Simulation summary

Q: What does WC give for orthorhombic AuTe2I (Pmma)?
A: The volume per atom is 30 Å³ per atom.
When AuTe2I (Pmma) is measured, the volume is 30.24 Å³/atom (diffraction).

Task: estimate the GGA-PBEsol result for ZrBaCs<sub>2</sub>S<sub>4</sub> (P-3m1, trigonal) (remark: doubtful: it includes the strain energy of another functional's geometry).
Answer: formation energy from the elements -1.4 eV per atom

Q: What does GGA-PBE give for InBa (Pm-3m, cubic)?
A: The calculated E<sub>g</sub> is 0.0 eV.

Task: estimate the PBE+D3(BJ) result for NiClI (R3m, rhombohedral) (at p = 4 GPa).
Answer: ΔV/V<sub>0</sub> -10.74 %

Q: What does GGA-PBE give for magnesium germanium nitride (P3m1, trigonal) ((0001) biaxial strain, ε = +0.5%)?
A: The energy relative to the unstrained structure is 0.480 meV/atom and the direction-averaged in-plane stress σ<sub>ip</sub> (positive for tension) is 1.457 GPa.

Q: What does r²SCAN give for HfZr3Se8 (Pmmm)?
A: The formation energy from the elements is -1.2 eV per atom.

Task: estimate the r²SCAN result for Pb4CCl4 (I4/mmm).
Answer: volume per atom 25 Å³ per atom

Q: What does GGA-PBEsol give for ordered In<sub>0.5</sub>Al<sub>0.5</sub>As (P3m1, trigonal)?
A: The m<sub>h</sub>* (harmonic average over directions) is 0.134 m_0.

Q: What does r²SCAN give for ordered Si<sub>0.5</sub>Sn<sub>0.5</sub> (P6<sub>3</sub>mc, hexagonal)?
A: The relative total energy (I-4m2 phase taken as zero) is -304.5 meV/atom.

Task: estimate the GGA-PBE result for diamond (carbon) (at p = 8 GPa).
Answer: volume per atom 6 Å³ per atom
Experimentally, C (Fd-3m) at ambient pressure has a volume of 5.67 Å³/atom (303 K, diffraction).

Task: estimate the GGA-PBEsol result for ordered Mg<sub>0.5</sub>Zn<sub>0.5</sub>O (P-6m2, hexagonal) ((10-10) biaxial strain, ε = -0.75%).
Answer: m<sub>h</sub>* (harmonic average over directions) 1.006 m_0, energy relative to the unstrained structure 0.725 meV/atom and direction-averaged in-plane stress σ<sub>ip</sub> (positive for tension) -1.278 GPa

Task: estimate the GGA-PBEsol result for ThGa12 (Fm-3m).
Answer: lowest zone-center optical phonon frequency (negative if imaginary) -73.45 cm-1